Calculated properties

Br8 Fe2 Hg1 Rb1 (P-1, triclinic)
functional: DFT-HSE06
magnitude of the largest Fe magnetic moment within atomic spheres: 3.92 Bohr magnetons
magnitude of the largest Br magnetic moment within atomic spheres: 0.14 Bohr magnetons

NbMoS4 (P-6m2)
functional: DFT-HSE06
magnitude of the largest Nb magnetic moment within atomic spheres: 0.46 Bohr magnetons

Br4 Cl2 Rb2 U1 (C2/m, monoclinic)
functional: DFT-HSE06
magnitude of the largest U magnetic moment within atomic spheres: 1.87 Bohr magnetons

Cl3 O1 W1 (P4$_{2}$/mnm, tetragonal)
functional: DFT-HSE06
magnitude of the largest W magnetic moment within atomic spheres: 0.39 Bohr magnetons

Y2FeSbO7 (Imma)
functional: DFT-HSE06
magnitude of the largest Fe magnetic moment within atomic spheres: 4.06 Bohr magnetons

Ac2 Ir1 Mg1 O6 (P2$_{1}$/c, monoclinic)
functional: DFT-HSE06
magnitude of the largest Ir magnetic moment within atomic spheres: 0.50 Bohr magnetons

Co2 P1 Si1 Y1 (I4mm, tetragonal)
functional: DFT-HSE06
magnitude of the largest Co magnetic moment within atomic spheres: 0.95 Bohr magnetons

Cl6 Li1 Sn1 V1 (P-31c, trigonal)
functional: DFT-HSE06
magnitude of the largest V magnetic moment within atomic spheres: 1.76 Bohr magnetons

Cs1 Fe1 O8 Se2 (P-3m1, trigonal)
functional: DFT-HSE06
magnitude of the largest Fe magnetic moment within atomic spheres: 4.09 Bohr magnetons

Cu2 Mn1 O6 Te1 (R3, rhombohedral)
functional: DFT-HSE06
magnitude of the largest Mn magnetic moment within atomic spheres: 4.17 Bohr magnetons
magnitude of the largest Cu magnetic moment within atomic spheres: 0.80 Bohr magnetons
magnitude of the largest O magnetic moment within atomic spheres: 0.11 Bohr magnetons

Co1 Li3 Mn1 O6 (C2, monoclinic)
functional: DFT-HSE06
magnitude of the largest Mn magnetic moment within atomic spheres: 2.58 Bohr magnetons
magnitude of the largest Co magnetic moment within atomic spheres: 1.70 Bohr magnetons

H6 Mn1 O16 S4 (P2$_{1}$/c, monoclinic)
functional: DFT-HSE06
magnitude of the largest Mn magnetic moment within atomic spheres: 4.27 Bohr magnetons

In1 Mn1 O3 (P-1, triclinic)
functional: DFT-HSE06
magnitude of the largest Mn magnetic moment within atomic spheres: 3.32 Bohr magnetons
experiment: In1 Mn1 O3 (hexagonal manganite, P63cm): ordered moment 3.25 μB (for Mn, 1.5 K, neutron powder diffraction)

ScU3O10 (P-1)
functional: DFT-HSE06
magnitude of the largest U magnetic moment within atomic spheres: 0.85 Bohr magnetons

Ca1 F5 Mo1 (P2$_{1}$/c, monoclinic)
functional: DFT-HSE06
magnitude of the largest Mo magnetic moment within atomic spheres: 1.69 Bohr magnetons

(NH$_{4}$)$_{2}$Co(SO$_{4}$)$_{2}$·6H$_{2}$O Tutton salt
functional: DFT-HSE06
magnitude of the largest Co magnetic moment within atomic spheres: 2.66 Bohr magnetons